DFT results

1. Hf4Co2NiPt [Pm], at 5 GPa: GGA-PBEsol density of states within about 0.2 eV of the Fermi level 0.669 states/eV per atom
2. CsMnOsO₆ [P312]: HSE largest spin moment on one atom 2.924 μB
3. Pt3GeS4 [Pmm2]: AM05 (remark: doubtful: it includes the strain energy of another functional's geometry) energy of formation -0.01 eV per atom
4. Hg2Mn3Se4Te [Imm2]: MACE-MPA-0 (machine-learned potential) energy of formation -0.30 eV per atom
5. BaTiSe₃ [I4/mcm]: PET-MAD-S 1.6 (machine-learned potential) lowest optical phonon at the zone centre (negative if imaginary) -126.8 cm⁻¹
6. ZnSnSb2 [I-42d], +3% uniaxial strain along [100]: GGA-PBEsol energy relative to the unstrained cell 3.773 meV/atom, uniaxial stress, positive in tension 1.375 GPa
7. D0a MoNi₃: DFT-LDA density of states within about 0.2 eV of the Fermi level 0.793 states/eV per atom
8. Ga₂Al₅Sb₇ [R3m], (0001)-plane biaxial strain: +2%, cell clamped out of plane: GGA-PBEsol (remark: doubtful: the gap is so narrow that the bands may be inverted) hole mass (harmonic mean over directions) 0.092 m_e
9. AgZnSeH [R-3m]: DFT-LDA mean electron mass 0.33 electron masses
10. NiAs-type NbS: DFT-LDA volume 14.8 Å³ per atom [measured: volume = 15.42 Å³/atom (diffraction)]
11. SrPbF6 [R-3]: GGA-PBEsol mean electron mass 0.93 electron masses
12. InAl₄AsSb₄ [Imm2], fixed GaAl₄AsSb₄ cell: r²SCAN mean electron mass 0.19 electron masses
13. Sc₅Zn₄Al [P4/mmm]: WC density of states within about 0.2 eV of the Fermi level 0.838 states/eV per atom
14. MnNi₄Ge₆ [I-42m]: SevenNet-l3i5 (machine-learned potential) energy of formation -0.15 eV per atom
15. PbCuPt₂O₆ [Cmmm]: r²SCAN energy of formation -0.77 eV per atom
16. Cu2VSeS3 [Cm]: r2SCAN+D3(BJ) density of states within about 0.2 eV of the Fermi level 0.697 states/eV per atom